First-principles data

InAlO3 in P63/mmc, (10-10) surface, 11.3 Å film; GGA-PBEsol; ionization potential (IP) 5.6 eV
ordered MoSe₀.₅Te₁.₅ in P3m1, Sb substitutional on Se (Sb_Se), 1 out of 4; rev-vdW-DF2; a 3.501 Å; c-axis length 13.63 Å; average distance from the impurity site to the 3 nearest atoms 2.738 Å; relative variation of the volume per atom 0.277 %
wurtzite InP in P63mc, (10-10) surface, 3.6 Å film; HSE; calculated lowest direct band-gap energy E_dir 2.518 eV; vs experiment: InP (P63mc): band gap = 1.42 eV (nanostructure, 300 K, photoluminescence)
Co2 Ni1 Si6 in P3̄m1, As substitutional on Si (As_Si) (next to 4 Co), 16.7% As-doped; GGA-PBEsol; a 3.804 Å; c-axis length 9.362 Å; average distance from the impurity site to the 4 nearest atoms 2.349 Å; relative variation of the volume per atom 3.517 %